Calculations on rhombohedral aluminum carbide in R-3m, No. 166 (+1.2% uniaxial strain along [11-20]) with HSE06 yield a calculated smallest direct gap of 2.894 eV.
Calculations on Ba2HgO2Br2 in C2/m with PBEsol yield an electron effective mass of 0.50 m_e.
With AM05, we obtain for CaBi2SnO6 in R3 (at 6 GPa) a volume of 14.1 Å³/atom.
Calculations on MgCaGe in F-43m, No. 216 with GW (G0W0@r2SCAN) yield a calculated smallest direct gap of 1.874 eV.
Calculations on Co2ZrP2 in I4/mmm, No. 139 with r2SCAN+rVV10 yield a density of states within about 0.2 eV of the Fermi level of 0.323 states/eV per atom, a spin polarisation near the Fermi level of -11.98 % and a largest spin moment on one atom of 0.697 μB.
Calculations on RuCaSrH6 in F-43m, No. 216 with LDA yield a shear modulus (Hill average) of 38.45 GPa, a Young's modulus (Hill average) of 95.22 GPa, a highest zone-centre vibration of the computed cell of 1815 cm⁻¹, an energy of mixing from Sr2RuH6 and Ca2RuH6 in the Fm-3m structure of 11.99 meV/atom, a Poisson's ratio (Hill average) of 0.238 and a longitudinal speed of sound in a polycrystal of 5.231 km/s.
Calculations on Zn2CdMg2O5 in I-4m2, No. 119 with HISS yield a bulk modulus of 137 GPa.
With r²SCAN, we obtain for Hf2CS in R-3m, No. 166 (remark: doubtful) a Drude plasma energy (along c) of 1.474 eV, a resistivity times mean free path, ρλ (mean over directions) of 24.57 10⁻¹⁶ Ω m² and a resistivity times mean free path, ρλ (along c) of 90.58 10⁻¹⁶ Ω m².
Calculations on IrNaS2 in R3m, No. 160 with HSE06 yield a calculated smallest direct gap of 2.153 eV.
With r2SCAN+rVV10, we obtain for GeIBr2 in C2/m a hole mass (harmonic mean over directions) of 2.183 m_e.
Calculations on InScSe2O6F2 in Pm, No. 6 with PBEsol (remark: without LO-TO splitting) yield a highest zone-center phonon of 841 cm-1.
With PBEsol, we obtain for tantalum pentoxide in Pmmn, No. 59 (+1% uniaxial strain along [001]) a volume of 13.9 Å³/atom. Experiment gives unstrained Ta2O5 (Pmmm) a volume of 12.73 Å³/atom (diffraction).
Calculations on Tl2MgSiTe4 in I-42m, No. 121 with LDA yield a volume of 29.0 Å³/atom.
Calculations on InPt2Mg in I4/mmm, No. 139 with r²SCAN yield a resistivity at 300 K of 4.4 μΩ cm.
Calculations on GaAlBSb3 in Cm with HISS yield a volume of 24.9 Å³/atom.
With GAM, we obtain for MoY3O6 in R-3, No. 148 a magnetic moment of 0.30 μB/atom.